Calculated properties

Fe4Cs4O7Cl2 (P-3, #147)
functional: PBE
calculated direct band gap: 1.60 eV

Cs4Co3O8 (P-4)
functional: r²SCAN+U
ρ_calc: 4.63 g cm⁻³
formation energy with respect to competing phases: 158 meV/atom

In3Pd2 (P-3m1, #164)
functional: r²SCAN
bulk modulus B0: 106 GPa

Sr3SeCl4 (P21/m, #11)
functional: PBE
volume per atom: 30.6 Å³ per atom

smithsonite (ZnCO3) (R-3c)
functional: r²SCAN
volume per atom: 9.3 Å³ per atom
measured: volume = 9.39 Å³/atom (diffraction)

MgNa2GeO4 (Pc, #7)
functional: r²SCAN
magnetization M: 0.00 μB per atom

AlGe2O6H (Pmn21, #31)
functional: r²SCAN
ρ_calc: 5.23 g cm⁻³
formation energy with respect to competing phases: 1 meV/atom
energy of cohesion: 5.16 eV/atom

thallium(I) iodate (R3m, #160)
functional: HSE06
E_form: -0.42 eV/atom
measured: formation enthalpy = -267.4 kJ/mol (298.15 K, evaluated thermochemical data)

NaMg2Zn2Sb3 (R-3m)
functional: r²SCAN+rVV10
E_form: -0.37 eV/atom

CsPdInF6 (F-43m)
functional: r²SCAN
largest site-resolved magnetic moment: 1.45 Bohr magnetons
magnetic polarization J: 0.00 T
min(E_non-FM) − EFM: -25 meV per magnetic atom

WVTa (I4mm, #107)
functional: r²SCAN
bulk modulus B0: 232 GPa

CrMgRb2F6 (P4/mmm, #123)
functional: HSE06
E_form: -3.10 eV/atom

RuScBa2O6 (Fm-3m, #225)
functional: r²SCAN
ρ_calc: 6.36 g cm⁻³
formation energy with respect to competing phases: -98 meV/atom
energy of cohesion: 5.91 eV/atom

BiSnMgLi5 (Pmm2, #25)
functional: HSE06
ρ_calc: 4.21 g cm⁻³

RuCoF6 (R-3, #148)
functional: r²SCAN+U
ΔV/V0 on Li insertion: 5.2 %
average Li intercalation voltage: 3.51 V
mean binding energy of lithium atoms occupying interstitial voids: 3.51 eV/atom
incorporated Li content x (atoms/f.u.): 1
energy above competing phases after full Li insertion: 68 meV/atom

monoclinic arsenic telluride
functional: r²SCAN+D4
E_form: 0.00 eV/atom
measured: formation enthalpy = -9 kcal/mol (298 K)

potassium metagallate (Cmce, #64)
functional: r²SCAN
magnetization M: 0.00 μB per atom

Au2KSbP2 (C2/c, #15)
functional: r²SCAN+rVV10
ρ_calc: 7.18 g cm⁻³
energy of cohesion: 3.35 eV/atom

NiRhF6 (R-3)
functional: r²SCAN
volume per atom: 11.8 Å³ per atom

B1 thorium monoarsenide
functional: r²SCAN
calculated electronic band gap: 0.00 eV

Nb3Zr (Cmmm, #65)
functional: r²SCAN
magnetization M: 0.00 μB per atom

CaF2 (I4/mmm)
functional: PBE
E_form: -3.52 eV/atom
measured: CaF2 (Fm-3m): formation enthalpy = -290.3 kcal/mol

chromium(II) orthosilicate (Fddd, #70)
functional: r²SCAN
calculated electronic band gap: 2.41 eV

VBi2AgO6 (Cm, #8)
functional: r²SCAN
E_form: -1.60 eV/atom

AlCuNa2P2 (Ibam, #72)
functional: r²SCAN+rVV10
magnetization M: 0.00 μB per atom

NiNbB2 (Pnma, #62)
functional: PBE
bulk modulus B0: 271 GPa

Ni4CuO8 (R-3m, #166), element: Li
functional: r²SCAN+U
mean binding energy of lithium atoms occupying interstitial voids: 4.37 eV/atom
average Li intercalation voltage: 4.37 V
ΔV/V0 on Li insertion: 0.8 %
incorporated Li content x (atoms/f.u.): 1
energy above competing phases after full Li insertion: 32 meV/atom

mercuric chloride (Pnma, #62)
functional: HSE06
calculated direct band gap: 4.13 eV
measured: optical gap = 4.45 eV (300 K, optical absorption edge)

ordered In0.5Al0.5N (Cm, #8)
functional: HSE06
calculated electronic band gap: 2.70 eV
measured: In0.5Al0.5N (alloy, wurtzite, P63mc): optical gap = 2.56 eV (film, sputtered on sapphire, degenerate n-type 10^20-10^21 cm-3, Burstein-Moss shifted)

NH3Br (R3m, #160)
functional: r²SCAN+D4
volume per atom: 12.6 Å³ per atom

BaNaSb (P63/mmc, #194)
functional: r²SCAN+rVV10
E_form: -1.03 eV/atom

AlScSi (P4/nmm, #129)
functional: r²SCAN
magnetization M: 0.00 μB per atom